Crystal  Space group  System  Theory  Remark  Result  measured
AlGa2O6Sc  C2/c  (0 0 1)-oriented surface, 5.2 Å film  HISS  doubtful: it includes the strain energy of another functional's geometry  surface energy 1.28 J/m^2  -
MoSi7C8  P3m1  B substituting for C (site 2 of 8), 4.17% B  GGA-PBEsol  -  unit-cell edge length a 3.094 Å; unit cell dimension c 20.71 Å; avg. dopant–NN distance (4 neighbors) 1.937 Å; relative change in volume per atom 0.902 %  -
O4SiZn2-II  -  -  HSE06 hybrid DFT  -  computed width of the largest electronic gap close to EF 4.697 eV; computed ε(lowest unoccupied) − ε(highest occupied) 4.697 eV  O4SiZn2 (willemite, R-3): band gap = 5.4 eV
BaCaZn  P4/nmm  (100) surface, 9.6 Å film  r2SCAN meta-GGA  doubtful  electronic DOS in a window of about ±0.2 eV centered on the Fermi energy 1.006 states/eV per atom  -
CuGdS2  P21/c  (1 1 0)-oriented surface, 9.3 Å film  GGA-PBEsol  -  largest single-site spin moment (m_max) 6.914 μ_B  -
cubic F6Rb2Ti  Fm-3m  S(F), 1 in 24  HISS  -  computed ε(lowest unoccupied) − ε(highest occupied) 3.171 eV; net spin magnetization integrated over the cell 1 μ_B  -
Nb2O8RuW  Cmmm  (0 1 0)-oriented surface, 3.4 Å film  HSE06 hybrid DFT  doubtful  computed direct band gap 1.010 eV  -
Ba2AuSb  Fm-3m  (110) surface, 11.5 Å film  GW (G₀W₀@PBEsol)  -  computed direct band gap 1.247 eV  -
W2Mo2S5Te3  P3m1  neutral Te vacancy (site 3 of 3), 48-atom cell  HISS  -  computed width of the largest electronic gap close to EF 0.331 eV; computed ε(lowest unoccupied) − ε(highest occupied) 0.331 eV  -
N5ScZr4  I4/m  -  GGA-PBEsol  -  elastic tensor component C33 560.0 GPa; elastic tensor component C44 140.0 GPa; Poisson's ratio νH in the Hill approximation 0.234; isotropic aggregate VP 8.416 km s⁻¹; transverse wave speed cT in a polycrystalline solid 4.959 km s⁻¹; ΘD (elastic) 721.7 K  -
BaBiBrCa  R-3m  (10-11)-oriented surface, 9.0 Å film  optB88-vdW  -  ionisation energy 3.92 eV  -
Mg2Pd2Sc  P-3m1  (10-10)-oriented surface, 11.7 Å film  TM  doubtful: it includes the strain energy of another functional's geometry  surface energy 1.47 J/m^2  -
BaBi3Ti  P63/mmc  (10-10)-oriented surface, 6.5 Å film  r2SCAN meta-GGA  -  electronic DOS in a window of about ±0.2 eV centered on the Fermi energy 0.944 states/eV per atom  -
Al5Pt4Rh  P4/m  -  r2SCAN meta-GGA  -  formation energy from the elements -1.02 eV/atom  -
PuSb  Fm-3m  -  optPBE-vdW  -  cell volume per atom 31.1 Å³ per atom  volume = 30.39 Å³/atom (diffraction)
AuPt4  -  thin (101)-oriented layer, about 10 Å thick ({531} on the underlying cubic axes), with Cu for the outermost Pt  GGA-PBEsol  -  average nearest-neighbor distance ⟨dNN⟩ 2.597 Å; height difference Δz between the highest and lowest atoms 8.563 Å; distance from a substituted site to the nearest host atom in the film 2.511 Å  -
ordered Ga0.2Al0.8N  I-4  (1 0 0)-oriented surface, 10.4 Å film  GGA-PBEsol  -  surface energy 4.09 J/m^2  -
CaPtAl  P4/nmm  (100) surface, 10.5 Å film  r2SCAN meta-GGA  -  surface energy 1.13 J/m^2  -
K2CeCu2S4  C2/m  -  GGA-PBEsol  -  cell volume per atom 21.8 Å³ per atom  -
HfP2Sc  I41/amd  (1 1 0)-oriented surface, 5.5 Å film  r2SCAN meta-GGA  -  electronic DOS in a window of about ±0.2 eV centered on the Fermi energy 0.405 states/eV per atom  -
Nb2FeGa3  P63/mmc  -  HISS  -  magnetization M 0.45 μB per atom  -
HfZr4TiN6  P4mm  -  r2SCAN meta-GGA  -  electronic DOS in a window of about ±0.4 eV centered on the Fermi energy 0.353 states/eV per atom  -
TlI3  Pnma  (001) surface, 14.4 Å film  optPBE-vdW  -  EA 4.47 eV  -
CuGaPt2Sr  I-4m2  -  r2SCAN meta-GGA  -  electronic DOS in a window of about ±0.2 eV centered on the Fermi energy 0.400 states/eV per atom  -